First-principles data

Ba2Pt [R-3m]
functional: DFT-r2SCAN
calculated band gap: 0.0 eV

CsTlI3 [Cm]
functional: r²SCAN+rVV10
calculated band gap: 0.0 eV

Li2Ti8O17 [C2/m]
functional: DFT-HSE06
calculated band gap: 4.7 eV

InAlSe3 [R3m]
functional: GW (G0W0@r²SCAN)
calculated band gap: 2.2 eV

Bi2IBr [C2/m]
functional: DFT-HSE06
calculated band gap: 1.1 eV
experiment: BiBr0.5I0.5 (alloy, C2/m): band gap 0.1 eV (77 K, laser ARPES on cleaved)

Mg2RuH6 [Fm-3m]
functional: G0W0 with spin-orbit coupling
calculated band gap: 4.7 eV

RbSe [P-62m]
functional: DFT-HSE06
calculated band gap: 1.9 eV

Li2Ba4Cd3P6 [Cmcm]
functional: DFT-HSE06
calculated band gap: 1.1 eV

Ba5Mg44P10 [Cmmm]
functional: DFT-r2SCAN
calculated band gap: 0.0 eV

AcTaO4 [Cmc2_1]
functional: GW (G0W0@r²SCAN)
calculated band gap: 5.3 eV

SbI3 (antimony(III) iodide) [R-3]
functional: HSE06+D3
calculated band gap: 2.6 eV
experiment: band gap 2.3 eV

BiSiO2N [P4mm]
functional: DFT-HSE06
calculated band gap: 1.7 eV

AgCN (silver(I) cyanide) [R3m]
functional: DFT-HSE06
calculated band gap: 4.4 eV

Cs2PtO [P-3m1]
functional: DFT-HSE06
calculated band gap: 1.4 eV

Ac5Ge3 [P6_3/mcm]
functional: DFT-r2SCAN
calculated band gap: 0.0 eV

ordered Na0.2Li0.8 [I4/mmm]
functional: DFT-r2SCAN
calculated band gap: 0.0 eV